formula & symmetry & case & functional & remark & result & observed \\
\hline
hexagonal ordered Si$_{0.5}$Ge$_{0.5}$ & No. 194 & - & r2SCAN meta-GGA & - & calculated band gap E$_{g}$ 0.00 eV & Si0.5Ge0.5 (alloy, amorphous): optical gap = 1.45 eV (film, hydrogenated a-Si,Ge:H, about 50 at.% Ge, glow discharge, Tauc plot) \\
monoclinic Fe3 Se4 & No. 12 & magnetic ordering: ferromagnetic & r2SCAN meta-GGA & - & magnetization M 0.62 μB/atom & Fe3 Se4 (C2/m): saturation moment per atom = 0.1671 μB (powder, experimental value quoted from Tewari 2020) \\
cubic Ag1 Al1 Co2 & No. 225 & - & LAK & - & DOS within ~0.2 eV of E$_{F}$ 0.650 states/eV per atom; Fermi-surface average of v$_{F}$ 4.271 10⁵ m/s; spin polarization near E$_{F}$ -51.57 %; max. atomic spin moment m$_{s}$ 1.475 Bohr magnetons & - \\
monoclinic N2 Sc1 Y1 & No. 12 & - & GGA-PBE & - & energy difference ΔE with respect to the Cm ordered configuration -3.477 meV per atom & - \\
Ga2InBN4 & P3m1 & - & DFT-LDA & - & calculated lowest direct band-gap energy E$_{dir}$ 1.010 eV & - \\
trigonal Mg2 O3 Zn1 & No. 164 & uniaxially strained by -1.2% along [0001] & GGA-PBE & - & average transverse strain 0.246 % & - \\
monoclinic Ir1 Si4 Ti3 & No. 6 & - & PET-OMat-S (machine-learned potential) & - & formation energy -0.63 eV/atom & - \\
rhombohedral K1 Li1 O6 Ta2 & No. 155 & at p = 4 GPa & r2SCAN meta-GGA & - & calculated band gap E$_{g}$ 3.13 eV & - \\
WNbS4 & P-6m2 & -0.5% biaxial strain in the (0001) plane & GFN1-xTB (tight binding) & - & DOS within ~0.2 eV of E$_{F}$ 0.727 states/eV per atom; elastic strain energy 0.391 meV per atom; mean in-plane stress (negative in compression) -0.968 GPa & - \\
ZrC & R-3m & - & SCAN & - & DOS within ~0.2 eV of E$_{F}$ 0.536 states/eV per atom & - \\
rhombohedral Co2 Ga5 Ru3 & No. 166 & - & r2SCAN meta-GGA & doubtful & DOS within ~0.2 eV of E$_{F}$ 0.499 states/eV per atom & - \\
monoclinic Hf1 O8 Ti1 Zr2 & No. 8 & - & GGA-PBEsol & - & atomic volume 13.4 A^3/atom & - \\